compound; symmetry; method; remark; result; measured
KTl; Cmce; r²SCAN; -; "theoretical density 5.04 g/cm³; formation energy ΔEcp relative to the most competing phases -9 meV atom⁻¹; cohesive energy (E_coh) 1.65 eV/atom"; -
(HF)3(NF3); P1; the Bethe-Salpeter equation for an X-ray absorption spectrum (on r²SCAN's bands); -; σ_abs at the first N K-edge XAS peak (BSE) 24.625 Mb; -
NaInTe2; I4/mcm; r²SCAN+rVV10 with independent particles and HSE06's gap, where absorption reaches 1 per μm; by direct transitions alone, 1.00 eV above the indirect gap; optical absorption edge taken at α = 1 μm⁻¹ 2.35 eV; -
NaZnNi2O4; P42/mmc; a learned potential, on a structure that the potential relaxed and DFT didn't; -; "V_MLIP (MLIP-relaxed geometry, not DFT-relaxed) 9.35 Å³/atom; formation energy from a machine-learning potential on its own relaxed structure without DFT relaxation -1.323 eV/atom; MLP-predicted formation energy with respect to competing phases for a structure relaxed by the MLP only, without DFT 136 meV atom⁻¹"; -
ThNCl; P4/nmm; HSE; -; calculated energy gap 3.49 eV; band gap 3.79 eV (UV-vis diffuse reflectance)
Li2AgSb; F-43m; r²SCAN, of the electrons alone, at long wavelengths; -; "refractive index n 3.928; birefringence Δn 0.000"; -
alpha-NaFeO2-type SrHfN2; -; r²SCAN; -; "effective hole mass mh* along the direction of largest mass 1.10 m_0; splitting between the top two valence bands at the VBM 0.00 eV; closest approach in energy of the next band to the lowest conduction band in the vicinity of the CBM 4.58 eV; smallest separation ΔE_min to the next band for near-edge hole states 0.00 eV; abs(Ec↑ − Ec↓) 0.00 eV; splitting between the spin-up and spin-down valence band maxima 0.00 eV"; -
Zr5Si3; I4/mcm; r²SCAN; -; "charge-current spin polarization Pj (majority spin positive) 0.0 %; lowest plasma frequency ωp along any direction 1.94 eV; ħω_p (largest principal component) 3.57 eV; product of bulk resistivity and electron mean free path 24.3 10⁻¹⁶ Ω m²; resistivity × electron MFP, best axis 14.2 10⁻¹⁶ Ω m²; ρλ along the worst axis 37.5 10⁻¹⁶ Ω m²"; -
ordered TaPtGa0.5Al0.5; P-4m2; r²SCAN; -; calculated Eg (direct) 0.90 eV; -
Na9Ga25N25; P3m1; r²SCAN; -; mean atomic volume 13.9 Å³/atom; -
Ca3MgN; P63/mmc; phonons alone in PBEsol, at 300 K; -; electron MFP at 300 K 7.3 nm; -
Na2AuSb; Cmcm; r²SCAN+rVV10; -; "max(⟨me*⟩, ⟨mh*⟩) 0.34 m_0; e–h directional contrast 1.1"; -
LaFeN2; P3121; r²SCAN; -; net spin moment 0.00 μB per atom; -
In2TeSe2; Cm; GGA-PBE; -; heat of formation -0.44 eV/atom; -
AcBr2Cl; Cmcm; r²SCAN+rVV10; -; heat of formation -2.53 eV/atom; -
Au2ScInS4; P2/m; r²SCAN; -; mean atomic volume 23.5 Å³/atom; -
Mg2ScSbO6; R3; G₀W₀@r²SCAN (with r²SCAN's spin-orbit coupling added); -; "calculated smallest direct gap from G0W0 with spin-orbit coupling 6.23 eV; calculated offset of the smallest direct gap above the band gap in G0W0 with SOC 0.05 eV"; -
NbMoTe; P4/nmm; vdW-DF-cx; -; mean atomic volume 20.2 Å³/atom; -
half-Heusler HfRhSb; F-43m; r²SCAN; -; "effective hole mass mh* along the direction of largest mass 0.50 m_0; splitting between the top two valence bands at the VBM 0.00 eV; closest approach in energy of the next band to the lowest conduction band in the vicinity of the CBM 0.43 eV; smallest separation ΔE_min to the next band for near-edge hole states 0.00 eV"; -
HgOs3O9; P-3m1; r²SCAN; -; mean atomic volume 12.6 Å³/atom; -
Tl3SrCl5; Cm; r²SCAN+rVV10; -; static dielectric constant κ 15.3; -
M'-LuTaO4; P2/c; r²SCAN; -; mean atomic volume 11.9 Å³/atom; volume 11.92 Å³/atom (diffraction)
Hf3Zr3TcBi2; P-62m; r²SCAN; the magnetic order is undecided; "site magnetic moment (max.) 0.07 μ_B; Js 0.02 T; absolute value of the spin polarization at EF 25 %"; -
Rb2MoO2F4; Ama2; r²SCAN; -; net spin moment 0.00 μB per atom; -